First-principles data

| formula | symmetry | system | theory | remark | result | measured |
|---|---|---|---|---|---|---|
| B2 rhodium aluminide | Pm-3m, cubic | uniaxially strained by -1% along [111] | WC | - | electronic DOS in a window of about ±0.2 eV centered on the Fermi energy 0.267 states/eV per atom; mean carrier speed at the Fermi energy 5.198 10⁵ m/s; ΔE vs. the undeformed cell 1.220 meV atom⁻¹; uniaxial stress (tension positive) -3.131 GPa | - |
| ScInN2 | P3m1 | - | PBEsol | - | calculated bandgap energy 1.5 eV | - |
| CdLiN | F-43m, cubic | constrained to the LiZnN lattice | PBEsol | - | mean nearest-neighbor separation 2.104 angstrom; average distance from the Cd site to its 4 nearest neighbors 2.104 angstrom | - |
| wurtzite InN | P63mc | +3% biaxial strain in the (0001) plane | PBEsol | - | c<sub>44</sub> 52.40 GPa; ΔE vs. the undeformed cell 19.80 meV atom⁻¹; average of the two in-plane principal stresses (tension taken as positive) 6.820 GPa; isotropic Poisson ratio (VRH) 0.295; polycrystalline longitudinal sound velocity 5.247 km/s; S-wave velocity of the polycrystalline material 2.830 km/s | InN (P63mc): C44 55 GPa (film, grazing-incidence inelastic x-ray scattering) |
| zinc-blende BeSe | F-43m | - | PET-OMAD-S (machine-learned potential) | - | bulk modulus B<sub>0</sub> 76 GPa | bulk modulus 92.2 GPa |
| VWC<sub>2</sub> | P-4m2, tetragonal | - | SCAN | - | heat of formation 0.3 eV atom⁻¹ | - |
| indium(III) phosphide | - | - | PBEsol | - | atomic volume 25 A^3/atom | volume 25.03 Å³/atom (diffraction) |
| cassiterite (stannic oxide) | - | uniaxially strained by +1% along [001] | PBEsol | - | calculated bandgap energy 0.8 eV | unstrained SnO2 (tetragonal, P42/mnm): band gap 3.6 eV |
| beta-lithium aluminide | - | - | PBEsol | - | c<sub>44</sub> 56.94 GPa; free-carrier plasma energy averaged over all directions 3.031 eV; mean ρ<sub>0</sub> × λ over crystal directions 31.00 10⁻¹⁶ Ω m²; isotropic Poisson ratio (VRH) 0.214; polycrystalline longitudinal sound velocity 7.345 km/s; S-wave velocity of the polycrystalline material 4.429 km/s | - |
| CdZnS2 | P-4m2 | at 2 GPa | r2SCAN | - | hole eff. mass (directional harmonic avg.) 0.374 m_0 | - |
| iridium | - | pressurized to 2.5 GPa | rev-vdW-DF2 | - | electronic DOS in a window of about ±0.2 eV centered on the Fermi energy 0.936 states/eV per atom; mean carrier speed at the Fermi energy 7.750 10⁵ m/s; free-carrier plasma energy averaged over all directions 10.55 eV; mean ρ<sub>0</sub> × λ over crystal directions 3.701 10⁻¹⁶ Ω m² | Ir (Fm-3m): product of resistivity and mean free path 3.8 10⁻¹⁶ Ω m² (film, 295 K, by Fuchs' model, Fuchs-Sondheimer fit of resistivity against thickness) |
| GaBP<sub>2</sub> | P3m1, trigonal | (0001) biaxial strain, ε = +2% | GW (G0W0@PBE) | - | calculated bandgap energy 1.2 eV | - |
| wurtzite BeO | P63mc | - | PBE | - | bulk modulus B<sub>0</sub> 211 GPa | bulk modulus 220 GPa (room temperature or extrapolated to static limit) |
| TiVSi<sub>4</sub> | F222, orthorhombic | - | PBEsol | - | electronic DOS in a window of about ±0.2 eV centered on the Fermi energy 0.327 states/eV per atom; Voigt–Reuss–Hill shear modulus 133.1 GPa; VRH-averaged elastic modulus E 316.3 GPa; free-carrier plasma energy averaged over all directions 3.789 eV; mean ρ<sub>0</sub> × λ over crystal directions 18.86 10⁻¹⁶ Ω m²; isotropic Poisson ratio (VRH) 0.188 | - |
| NbTaC<sub>2</sub> | P-6m2, hexagonal | - | r2SCAN | - | ρλ perpendicular to the c-axis 11.23 10⁻¹⁶ Ω m²; ρ<sub>0</sub> × λ (∥ c) 6.488 10⁻¹⁶ Ω m² | - |
| aluminium antimonide | - | uniaxially strained by +0.75% along [111] | PBEsol | - | hole eff. mass (directional harmonic avg.) 0.173 m_0; Voigt–Reuss–Hill shear modulus 29.15 GPa; VRH-averaged elastic modulus E 73.84 GPa; ΔE vs. the undeformed cell 0.484 meV atom⁻¹; uniaxial stress (tension positive) 0.677 GPa | unstrained AlSb (F-43m): shear modulus 33 GPa (polycrystal, 298 K), Young's modulus 83 GPa (polycrystal, 298 K); unstrained AlSb (zincblende, F-43m): hole mass 0.4 m_e (300 K) |
| AgSr | P4/mmm, tetragonal | - | PBE | - | atomic volume 31 A^3/atom | AgSr (Pnma): volume 31.64 Å³/atom (diffraction) |
| dicalcium silicide | Fm-3m, cubic | - | PBE | - | isotropic Poisson ratio (VRH) 0.227; polycrystalline longitudinal sound velocity 5.985 km/s; S-wave velocity of the polycrystalline material 3.558 km/s; θ<sub>D</sub> from elastic constants 374.9 K | - |
| titanium(II) sulfide | P-6m2, hexagonal | - | LDA | - | atomic volume 14 A^3/atom | TiS (R-3m): volume 14.86 Å³/atom (diffraction) |
| rhombohedral Al4C3 | R-3m | at 12 GPa | AM05 | - | atomic volume 11 A^3/atom | Al4C3 (R-3m) at ambient pressure: volume 11.42 Å³/atom (diffraction) |
| SrGaSnH | P3m1 | - | PBEsol | - | unit-cell edge length a 4.422 angstrom; c 5.017 angstrom; density 5.415 g/cc; mean nearest-neighbor separation 2.173 angstrom; shortest Ga nearest-neighbour distance 1.733 angstrom; longest Ga bond length in the first coordination shell 1.733 angstrom | a = 4.483, c = 5.191 Å (diffraction) |
| Zn<sub>2</sub>CdSeTe<sub>2</sub> | I-4m2, tetragonal | - | PBEsol | doubtful | relative permittivity ε<sub>r</sub> (electronic contribution, averaged over directions) 9.082; κ<sub>l</sub>,avg (300 K) 4.712 W m⁻¹ K⁻¹; phonon thermal conductivity perpendicular to the c-axis at room temperature 5.242 W m⁻¹ K⁻¹; Tr(κ<sub>L</sub>)/3 at room temperature with zero isotopic mass variance 4.813 W m⁻¹ K⁻¹; long-wavelength refractive index n<sub>∞</sub> averaged over polarisation directions 3.014 | - |
| L1₁-ordered CuPt | - | uniaxially strained by +4.5% along [0001] | r2SCAN | - | phonon contribution to the basal-plane electrical resistivity at room temperature 3.348 μΩ-cm; e-ph resistivity at room temperature (I ∥ c) 4.849 μΩ-cm; electron-phonon coupling constant λ 0.180; electron mean free path at room temperature 23.37 nm | - |
| NbMoCSi | P3m1 | - | PBE | - | electronic DOS in a window of about ±0.2 eV centered on the Fermi energy 0.699 states/eV per atom; mean carrier speed at the Fermi energy 2.732 10⁵ m/s | - |